Calculated properties

formula & symmetry & system & method & result & expt. \\
\hline
InYBa$_2$Te$_5$ & Cmc2$_1$ & - & DFT-PBE & formation energy per atom -1.33 eV per atom & - \\
AlLiSi$_2$O$_6$ & Ibam & temperature: 1200 & PET-MAD corrected by r2SCAN & mean linear thermal expansion coefficient from 300 to 1200 K by molecular dynamics with a DFT-corrected potential 6.2 ppm/K; max-to-min spread Δα of the lattice-parameter expansion coefficients between 300 and 1200 K in MD simulations using a DFT-corrected interatomic potential 11.5 ppm/K; magnitude of the mean linear thermal expansion coefficient from 300 to 1200 K 6.2 ppm/K & - \\
Li4Cu2Se3 & C2/m & - & r2SCANh & cell volume per atom 16.9 Å³/atom & - \\
LiAgS & F-43m & - & hybrid DFT (HSE06) & calculated band gap 1.57 eV & - \\
BeO & Cmc2$_1$ & - & DFT (r2SCAN) & net magnetic moment μ 0.00 μB/atom & - \\
Cu$_3$Te$_2$O$_6$F$_2$ & C2/m & - & r2SCAN+D4 & mass density 5.45 g/cm³; energy above the lowest-energy combination of other phases 75 meV per atom & - \\
V$_2$MnLuO$_6$ & Pmc2$_1$ & - & DFT (r2SCAN) & formation energy per atom -2.83 eV per atom & - \\
FeYB & P4/nmm & - & r2SCAN+rVV10 & formation energy per atom -0.32 eV per atom & - \\
CoPS & Pca2$_1$ & - & DFT-PBE & cell volume per atom 13.2 Å³/atom & - \\
VCu$_2$CsTe$_4$ & Ama2 & - & DFT-PBE & cell volume per atom 33.1 Å³/atom & - \\
NaNi2As2 & I4/mmm & - & DFT (r2SCAN) & bulk modulus B$_0$ 73 GPa & - \\
CuSr$_5$F$_{12}$ & Amm2 & - & DFT (r2SCAN) & net magnetic moment μ 0.00 μB/atom & - \\
EuIr2P2 & I4/mmm & - & DFT (r2SCAN) & cell volume per atom 18.0 Å³/atom & - \\
α-LiBO$_2$ & - & - & DFT (r2SCAN) & cell volume per atom 9.2 Å³/atom & volume 9.26 Å³/atom (diffraction) \\
V$_2$Cs$_3$O$_5$F$_4$ & P1 & - & hybrid DFT (HSE06) & calculated band gap 3.94 eV & - \\
SiPS$_2$ & P2/m & - & r2SCAN+rVV10 & mass density 2.30 g/cm³; energy above the lowest-energy combination of other phases 59 meV per atom; atomisation energy per atom 4.13 eV per atom & - \\